{"compound": "YRhPtSi2", "space_group": "Cmme", "system": "point defect Zr(Y), 1 in 6", "method": "DFT (r2SCAN)", "substitution energy [eV]": 1.12}
{"compound": "Cs2LiMnH6", "space_group": "P-3m1", "method": "DFT (r2SCAN)", "maximum local spin moment [μ_B]": 2.083}
{"compound": "Lu2Si2O7", "space_group": "P2_1/m", "system": "neutral point defect V(O) (site 1 of 5), 44-atom cell", "experimental value": "undoped Lu2Si2O7 (C2/m): optical gap 7.15 eV (10 K, exciton peak in synchrotron VUV luminescence excitation)", "method": "hybrid DFT (HSE06)", "theoretical max. energy gap near E_F [eV]": 4.745, "theoretical ε(lowest unoccupied) − ε(highest occupied) [eV]": 4.745}
{"compound": "Fe6Al2GaB6", "space_group": "C2/m", "method": "DFT (PBEsol)", "density of electronic states g(E) within roughly 0.4 eV on either side of the Fermi level [states/eV per atom]": 0.498, "spin polarization near E_F [%]": -8.61, "maximum local spin moment [μ_B]": 1.240, "ΔE_mix vs. Cmmm Fe2AlB2 and Cmmm Fe2GaB2 [meV atom⁻¹]": -1.305}
{"compound": "WPd4", "space_group": "I4/m", "system": "(001) surface, 5.7 Å film", "method": "DFT (r2SCAN)", "density of electronic states g(E) within roughly 0.2 eV on either side of the Fermi level [states/eV per atom]": 0.867}
{"compound": "Rh3Cu", "space_group": "R-3m", "method": "BEEF-vdW", "density of electronic states g(E) within roughly 0.2 eV on either side of the Fermi level [states/eV per atom]": 1.193, "mean carrier speed at the Fermi energy [10⁵ m/s]": 4.165}
{"compound": "KTlCl4", "space_group": "I4_1/a", "system": "(001) surface, 3.8 Å film", "method": "HSE12s", "theoretical smallest direct gap [eV]": 4.785}
{"compound": "Sc5Co", "space_group": "C2/m", "system": "(100) surface, 10.1 Å film", "method": "vdW-DF2", "work function Φ [eV]": 3.49}
{"compound": "Sc4GeAsTe2", "space_group": "P2/m", "system": "Al substituting for As, 1 in 4", "method": "DFT (PBEsol)", "substitution energy [eV]": 3.24}
{"compound": "Ca2PdRh3Ge2P2", "space_group": "C2", "method": "MACE-MPA-0 (machine-learned potential)", "volume per atom [A^3/atom]": 17.3}
{"compound": "Ta3Mo2Rh", "system": "(010) film, about 13 Å thick ({110} on the underlying cubic axes), with Cr for the outermost Mo", "method": "DFT (PBEsol)", "average nearest-neighbour interatomic distance [Å]": 2.650, "geometric thickness (center to center of the outermost atoms) [Å]": 10.98, "nearest-neighbor distance between a substituted site and the rest of the film [Å]": 2.540}
{"compound": "TaSi2", "space_group": "P3_112", "system": "vanadium-for-tantalum substitution, 1 in 9", "method": "PET-MAD-S 1.6 (machine-learned potential)", "substitution energy [eV]": 0.16}
{"compound": "Sc4Ni8Pt8ZnAu3", "space_group": "Fmm2", "method": "DFT (r2SCAN)", "formation energy [eV/atom]": -0.60}
{"compound": "YTa7Se4", "space_group": "Amm2", "system": "middle pair", "method": "HSE12", "density of electronic states g(E) within roughly 0.4 eV on either side of the Fermi level [states/eV per atom]": 0.345}
{"compound": "Ca3Sc2HfAs6", "space_group": "C2/m", "method": "MS-B86bl", "density of electronic states g(E) within roughly 0.4 eV on either side of the Fermi level [states/eV per atom]": 0.401}
{"compound": "TiTa2Mo3", "space_group": "P4/mmm", "method": "DFT-LDA", "density of electronic states g(E) within roughly 0.2 eV on either side of the Fermi level [states/eV per atom]": 1.116}
{"compound": "YPt4Ge", "system": "(001) film, about 14 Å thick (on the ordered crystal's own axes), with La for the outermost Y", "method": "DFT (PBEsol)", "work function Φ [eV]": 3.25}
{"compound": "K2CdSnS4", "space_group": "C2", "method": "hybrid DFT (HSE06)", "lattice parameter a [Å]": 9.595, "lattice parameter b [Å]": 9.203, "unit-cell edge length c [Å]": 7.147, "lattice parameter β (conventional cell) [degrees]": 131.9}
{"compound": "BaSi2", "space_group": "P6/mmm", "system": "(10-11) surface, 14.5 Å film", "method": "OFR2", "density of electronic states g(E) within roughly 0.2 eV on either side of the Fermi level [states/eV per atom]": 0.407}
{"compound": "YMn2B2", "space_group": "I4/mmm", "method": "HSEsol", "density of electronic states g(E) within roughly 0.4 eV on either side of the Fermi level [states/eV per atom]": 0.307, "spin polarization near E_F [%]": -14.44, "maximum local spin moment [μ_B]": 2.659}
{"compound": "La5NS4", "space_group": "I4/mmm", "system": "(100) surface, 8.1 Å film", "method": "DFT (PBEsol)", "work function Φ [eV]": 2.69}
{"compound": "V2Se", "space_group": "P4/nmm", "system": "point defect I(Se), 1 in 8", "method": "r²SCAN+rVV10", "density of electronic states g(E) within roughly 0.4 eV on either side of the Fermi level [states/eV per atom]": 0.776}
{"compound": "Sc7Ge2Te2", "space_group": "Imm2", "system": "(010) surface, 13.7 Å film", "method": "optB88-vdW", "work function Φ [eV]": 3.83}
{"compound": "V3Cr2Ru", "space_group": "P4/mmm", "system": "(101) surface, 5.5 Å film", "method": "DFT-LDA", "remark": "doubtful: it includes the strain energy of another functional's geometry", "surface energy [J/m2]": 3.80}